Calculated properties

Formula & Symmetry & System & Functional & Remark & Result & experimental value \\
\hline
LiAgCdSiSe3Te & P1 & - & HSE & - & theoretical density 4.889 g/cm3; ⟨dNN⟩ 2.440 Å; unit cell dimension a 5.900 Å; lattice parameter b 5.907 Å; length of lattice vector c 7.295 Å; average distance from the Cd site to its 4 nearest neighbors 2.734 Å & - \\
HfZrCo2Zn & Imm2 & uniaxially strained by +2.25% along [010], zero transverse strain & r²SCAN & without LO-TO splitting & top zone-centre optical mode 241 cm-1 & - \\
D019 Fe3Ga & - & -0.8% biaxial strain parallel to (10-10) & MS-B86bl & - & atomic volume 12 A^3/atom & unstrained Fe3Ga (Pm-3m): volume = 12.67 Å³/atom (diffraction) \\
KCaYF6 & P-6 & - & PET-MAD-S 1.6 (machine-learned potential) & - & formation enthalpy -4.1 eV atom⁻¹ & - \\
Al3BAs4 & Amm2 & - & r²SCAN & - & atomic volume 21 A^3/atom & - \\
CoAlSi & P21/m & 9 GPa & HSE & without LO-TO splitting & top zone-centre optical mode 500 cm-1 & - \\
In3AsS2Se4 & Cm & - & rVV10 & - & theoretical smallest direct gap 0.489 eV & - \\
CaZnSi2N4 & I-4 & - & GGA-PBEsol & - & single-crystal elastic constant C33 150.5 GPa; single-crystal elastic constant C44 125.8 GPa; isotropic Poisson ratio (VRH) 0.300; polycrystalline longitudinal sound velocity 8.022 km s⁻¹; polycrystalline transverse sound velocity 4.284 km s⁻¹; θD^el 637.3 K & - \\
Ga3AlPAs3 & Pmm2 & +1% biaxial strain parallel to (001) & r²SCAN & - & elastic strain energy 1.750 meV atom⁻¹; average in-plane normal stress (+ tensile, − compressive) 1.250 GPa & - \\
m-ZrO2 & - & - & r²SCAN & - & theoretical smallest direct gap 4.174 eV & smallest direct gap = 5.3 eV (monoclinic, electron energy loss spectroscopy) \\
TiRu2 & Fd-3m & - & HISS+SOC & - & atomic volume 15 A^3/atom & - \\
HfTa2Zr3N6 & P-6m2 & - & r2SCAN+SOC & - & density of electronic states g(E) within roughly 0.4 eV on either side of the Fermi level 0.350 states/eV per atom & - \\